DFT results

Task: estimate the LDA result for awaruite (Ni3Fe).
Answer: mean atomic volume 10.3 A^3/atom
In experiments on it, the volume is 11.14 Å³/atom (diffraction).

Q: What does r²SCAN give for KNaNb2O6 [Cm]?
A: The mean atomic volume is 12.7 A^3/atom.

Q: What does PET-OMAD-S (machine-learned potential) give for orthorhombic hafnium vanadium carbide HfV2C2 [Imm2, No. 44]?
A: The mean atomic volume is 11.5 A^3/atom.

Task: estimate the MACE-MPA-0 (machine-learned potential) result for Ti6Co5Cu [Immm].
Answer: mean atomic volume 13.4 A^3/atom

Task: estimate the GGA-PBEsol result for rhombohedral tantalum chromium carbide Ta4Cr3C7 [R3, No. 146] (all spins aligned parallel).
Answer: mean atomic volume 10.0 A^3/atom

Task: estimate the WC result for InAlPSb [P-4m2].
Answer: mean atomic volume 26.9 A^3/atom

Q: What does GGA-PBEsol give for monoclinic Sr-Mg-Sn-Pb compound Sr4Mg4SnPb3 [Pm, No. 6]?
A: The mean atomic volume is 29.5 A^3/atom.

Q: What does r²SCAN give for trigonal Ga8P4As3Sb [P3m1, No. 156]?
A: The mean atomic volume is 22.2 A^3/atom.